Computed values

cubic IrCr₃ in Pm-3n, Ru on the Cr site, 1 of 24 replaced
functional: r2SCAN
lattice constant a: 4.622 Å
mean distance from the doped site to its 14 nearest neighbours: 2.695 Å
change in volume per atom: 0.707 %

trigonal CdI₂ in P-3m1, In on the Cd site (site 3 of 3), 1 of 12 replaced
functional: r2SCAN+D3(BJ)
lattice constant a: 4.269 Å
lattice constant c: 27.68 Å
mean distance from the doped site to its 6 nearest neighbours: 3.099 Å
change in volume per atom: 0.753 %

tetragonal ordered Mg₀.₁₂₅Cd₀.₁₂₅Zn₀.₇₅Se in P-4m2
functional: r2SCAN
lattice constant a: 8.143 Å
lattice constant c: 5.758 Å

alpha2-AlTi₃, Ag on the Al site, 1 of 6 replaced
functional: r2SCAN
lattice constant a: 5.742 Å
lattice constant c: 4.662 Å
mean distance from the doped site to its 12 nearest neighbours: 2.889 Å
change in volume per atom: 0.458 %

WO3 in P63/mcm
functional: r2SCAN
lattice constant a: 7.453 Å
lattice constant c: 7.498 Å
measured: a = 7.324, c = 7.663 Å (powder X-ray diffraction)

monoclinic Pt₂Ni₂Co in C2
functional: r2SCAN
lattice constant a: 4.508 Å
lattice constant b: 13.15 Å
lattice constant c: 2.665 Å
density: 14.77 g/cm³
mean distance to the nearest neighbour: 2.558 Å
mean distance from Pt to its 12 nearest neighbours: 2.630 Å

tetragonal RhBaB in P4/nmm, Pd on the Rh site, 1 of 8 replaced
functional: r2SCAN
lattice constant a: 3.901 Å
lattice constant c: 9.849 Å
mean distance from the doped site to its 4 nearest neighbours: 2.194 Å
change in volume per atom: -0.445 %

triclinic Ag₂RhSr₅ in P-1
functional: r2SCAN
lattice constant a: 7.486 Å
lattice constant b: 8.417 Å
lattice constant c: 9.857 Å

tetragonal V₅Sb₄ in I4/m
functional: r2SCAN
lattice constant a: 9.826 Å
lattice constant c: 3.465 Å
measured: a = 9.81, c = 3.5 Å (Ti5Te4 type)

Hf4SiN3 in P63/mmc
functional: r2SCAN
lattice constant a: 3.207 Å
lattice constant c: 23.69 Å

orthorhombic CrCsI₃ in Pbcn, Cl on the I site (site 1 of 2), 1 of 24 replaced
functional: PBEsol
lattice constant a: 7.941 Å
lattice constant b: 13.81 Å
lattice constant c: 6.665 Å
mean distance from the doped site to its 2 nearest neighbours: 2.431 Å
change in volume per atom: -0.676 %

trigonal NbZrCN in P3m1, O on the N site, x_O = 25%
functional: r2SCAN
lattice constant a: 3.128 Å
lattice constant c: 5.521 Å
mean distance from the doped site to its 6 nearest neighbours: 2.331 Å
change in volume per atom: 0.229 %